Calculated properties

CrB-type nickel monoboride by PBE => unit-cell parameter a 2.948 Å, cell length b 7.361 Å, length of lattice vector c 2.983 Å, ρ 7.132 g cm⁻³, mean nearest-neighbour (NN) spacing 1.947 Å [measured: a = 2.925, b = 7.396, c = 2.966 Å (diffraction, on the paper's own axes), density 7.13 g/cm³ (CrB type)]
Sn7Si5 (space group P3m1), at 0.5 GPa by PBEsol => unit-cell parameter a 4.234 Å, length of lattice vector c 21.42 Å, ρ 4.852 g cm⁻³, mean nearest-neighbour (NN) spacing 2.581 Å, shortest bond length from Sn to its first coordination sphere 2.592 Å, first-shell Sn bond distance (max.) 2.776 Å
CuAu-ordered Ga2PAs (space group P-4m2) by PBE => unit-cell parameter a 3.977 Å, length of lattice vector c 5.624 Å, ρ 4.581 g cm⁻³, mean nearest-neighbour (NN) spacing 2.421 Å, shortest bond length from P to its first coordination sphere 2.406 Å, first-shell P bond distance (max.) 2.406 Å
HfTiN (space group #31), +1.2% biaxial strain parallel to (010) by PBEsol => unit-cell parameter a 3.156 Å, cell length b 5.073 Å, length of lattice vector c 5.129 Å, ρ 9.723 g cm⁻³, mean nearest-neighbour (NN) spacing 2.122 Å, shortest bond length from Hf to its first coordination sphere 2.192 Å
ZrO2 (space group P42/nmc), +1% uniaxial strain along [110] by PBEsol => unit-cell parameter a 3.600 Å, length of lattice vector c 5.169 Å, ρ 6.108 g cm⁻³, mean nearest-neighbour (NN) spacing 2.080 Å, shortest bond length from Zr to its first coordination sphere 2.080 Å, first-shell Zr bond distance (max.) 2.080 Å [measured: unstrained ZrO2 (tetragonal, P42/nmc): a = 5.11 Å (face-centred fluorite-type cell), density 6.1 g/cm³ (theoretical density)]
zinc metastannate (space group #13), -2% biaxial strain parallel to (001) by PBE => unit-cell parameter a 7.814 Å, cell length b 5.192 Å, length of lattice vector c 5.616 Å, ρ 6.767 g cm⁻³, mean nearest-neighbour (NN) spacing 2.020 Å, shortest bond length from Zn to its first coordination sphere 1.999 Å
W2TiVO8 (space group #8) by r2SCAN => unit-cell parameter a 10.03 Å, cell length b 3.852 Å, length of lattice vector c 7.783 Å, ρ 7.327 g cm⁻³, mean nearest-neighbour (NN) spacing 1.917 Å, cell angle beta (conventional cell) 116.3 degrees
Pb2BiTaO6 (space group #123) by PBE => unit-cell parameter a 4.274 Å, length of lattice vector c 8.579 Å, ρ 9.540 g cm⁻³, mean nearest-neighbour (NN) spacing 2.246 Å
cubic tantalum carbide by PBEsol => unit-cell parameter a 4.443 Å, ρ 14.61 g cm⁻³, mean nearest-neighbour (NN) spacing 2.222 Å [measured: a = 4.456 Å, density 14.5 g/cm³ (cubic, 293 K)]
Sc2AlN3 (space group #164), under uniaxial strain of +1.6% in the [0001] direction by PBEsol => unit-cell parameter a 3.070 Å, length of lattice vector c 7.605 Å, ρ 4.250 g cm⁻³, mean nearest-neighbour (NN) spacing 2.162 Å, shortest bond length from Al to its first coordination sphere 2.109 Å, first-shell Al bond distance (max.) 2.109 Å
alpha-germanium telluride (space group #160) by PBEsol => unit-cell parameter a 4.163 Å, length of lattice vector c 10.48 Å, ρ 6.339 g cm⁻³, mean nearest-neighbour (NN) spacing 2.829 Å, shortest bond length from Ge to its first coordination sphere 2.829 Å, first-shell Ge bond distance (max.) 3.129 Å [measured: a = 4.19, c = 10.6 Å (rhombohedrally distorted NaCl type), density 6.14 g/cm³]
ordered Hf0.2Zr0.4Ti0.4N (space group #166), under uniaxial strain of -1% in the [0001] direction by PBEsol => unit-cell parameter a 3.128 Å, length of lattice vector c 37.82 Å, ρ 8.187 g cm⁻³, mean nearest-neighbour (NN) spacing 2.184 Å, shortest bond length from N to its first coordination sphere 2.142 Å, first-shell N bond distance (max.) 2.273 Å
Re3N (space group #187), +2% biaxial strain parallel to (11-20) by PBEsol => unit-cell parameter a 2.840 Å, length of lattice vector c 7.250 Å, ρ 19.11 g cm⁻³, mean nearest-neighbour (NN) spacing 2.302 Å, shortest bond length from N to its first coordination sphere 2.163 Å, first-shell N bond distance (max.) 2.185 Å [measured: unstrained Re3N (P-6m2): a = 2.811, c = 7.154 Å]
ZrNbN2 (space group P4/mmm) by PBEsol => unit-cell parameter a 3.156 Å, length of lattice vector c 4.470 Å, ρ 7.915 g cm⁻³, mean nearest-neighbour (NN) spacing 2.231 Å
Ga5AlN6 (space group P31m) by PBE => unit-cell parameter a 5.547 Å, length of lattice vector c 5.211 Å, ρ 5.497 g cm⁻³, mean nearest-neighbour (NN) spacing 1.940 Å
ordered CsCuCl1.5I1.5 (space group #8) by PBE => unit-cell parameter a 13.78 Å, cell length b 7.437 Å, length of lattice vector c 7.068 Å, ρ 4.035 g cm⁻³, mean nearest-neighbour (NN) spacing 2.674 Å, cell angle beta (conventional cell) 91.17 degrees
NaMn2F7 (space group #65) by PBE+U => unit-cell parameter a 6.202 Å, cell length b 11.85 Å, length of lattice vector c 3.827 Å
rhombohedral antimony (space group #166) by PBE => unit-cell parameter a 4.368 Å, length of lattice vector c 11.45 Å, ρ 6.411 g cm⁻³, mean nearest-neighbour (NN) spacing 2.945 Å [measured: a = 4.307, c = 11.273 Å (A7, 299 K), density 6.62 g/cm³ (A7)]
Sc2Ga2Al3N7 (space group Cm) by PBEsol => unit-cell parameter a 9.383 Å, cell length b 4.302 Å, length of lattice vector c 6.695 Å, ρ 5.075 g cm⁻³, mean nearest-neighbour (NN) spacing 2.030 Å, cell angle beta (conventional cell) 98.51 degrees
PbCdGeS4 (space group I-4), +1.2% biaxial strain in the (001) plane by PBEsol => unit-cell parameter a 6.632 Å, length of lattice vector c 8.654 Å, ρ 4.541 g cm⁻³, mean nearest-neighbour (NN) spacing 2.361 Å, shortest bond length from Cd to its first coordination sphere 2.520 Å, first-shell Cd bond distance (max.) 2.520 Å
Ge2SiN4 (space group #6), under uniaxial strain of +1% in the [010] direction by LDA => unit-cell parameter a 7.830 Å, cell length b 3.035 Å, length of lattice vector c 7.840 Å, ρ 4.711 g cm⁻³, mean nearest-neighbour (NN) spacing 1.776 Å, shortest bond length from Si to its first coordination sphere 1.729 Å
AlB3N4 (space group P-4m2), +3% biaxial strain in the (110) plane by r2SCAN => unit-cell parameter a 2.685 Å, length of lattice vector c 7.999 Å, ρ 3.329 g cm⁻³, mean nearest-neighbour (NN) spacing 1.649 Å, shortest bond length from Al to its first coordination sphere 1.841 Å, first-shell Al bond distance (max.) 1.841 Å
VMoN2 (space group #164) by PBEsol => unit-cell parameter a 2.779 Å, length of lattice vector c 5.438 Å, ρ 7.986 g cm⁻³, mean nearest-neighbour (NN) spacing 2.078 Å
WMoSe2Te2 (space group P3m1) by PBE+D3(BJ) => unit-cell parameter a 3.382 Å, length of lattice vector c 13.18 Å, ρ 8.814 g cm⁻³, mean nearest-neighbour (NN) spacing 2.597 Å
HfReS2Se2 (space group #187) by rev-vdW-DF2 => unit-cell parameter a 3.442 Å, length of lattice vector c 12.36 Å, ρ 7.684 g cm⁻³, mean nearest-neighbour (NN) spacing 2.540 Å, shortest bond length from Se to its first coordination sphere 2.640 Å, first-shell Se bond distance (max.) 2.640 Å
LiSr2Fe3O6 (space group #69) by PBE+U => unit-cell parameter a 8.395 Å, cell length b 11.42 Å, length of lattice vector c 13.93 Å
Ba2TiPbO6 (space group P4/mmm), at 5 GPa by PBE => unit-cell parameter a 4.145 Å, length of lattice vector c 8.241 Å, ρ 7.338 g cm⁻³, mean nearest-neighbour (NN) spacing 2.182 Å, shortest bond length from Pb to its first coordination sphere 2.072 Å, first-shell Pb bond distance (max.) 2.202 Å
Nb2W2Mo (space group #139), +3% biaxial strain parallel to (001) by LDA => unit-cell parameter a 3.264 Å, length of lattice vector c 15.59 Å, ρ 12.98 g cm⁻³, mean nearest-neighbour (NN) spacing 2.766 Å, shortest bond length from Mo to its first coordination sphere 2.779 Å, first-shell Mo bond distance (max.) 2.779 Å
Mg5Au (space group R32) by r2SCAN => unit-cell parameter a 5.302 Å, length of lattice vector c 14.67 Å, ρ 4.442 g cm⁻³, mean nearest-neighbour (NN) spacing 3.006 Å
Pb2OFCl (space group #67) by PBE => unit-cell parameter a 5.835 Å, cell length b 12.84 Å, length of lattice vector c 5.882 Å, ρ 7.308 g cm⁻³, mean nearest-neighbour (NN) spacing 2.546 Å, shortest bond length from O to its first coordination sphere 2.341 Å [measured: a = 5.729, b = 12.56, c = 5.729 Å (diffraction, on the paper's own axes)]
α-FeSO4 (space group Cmcm), -2.4% uniaxial strain along [100] by PBE => unit-cell parameter a 5.182 Å, cell length b 8.181 Å, length of lattice vector c 6.834 Å, ρ 3.482 g cm⁻³, mean nearest-neighbour (NN) spacing 1.582 Å, shortest bond length from O to its first coordination sphere 1.481 Å [measured: unstrained FeSO4 (α, CrVO4 type, Cmcm): density 3.65 g/cm³ (powder, X-ray density)]
Ga3As2Sb (space group #8), under uniaxial strain of +1.6% in the [001] direction by PBE => unit-cell parameter a 21.76 Å, cell length b 4.173 Å, length of lattice vector c 7.367 Å, ρ 5.082 g cm⁻³, mean nearest-neighbour (NN) spacing 2.533 Å, shortest bond length from Ga to its first coordination sphere 2.478 Å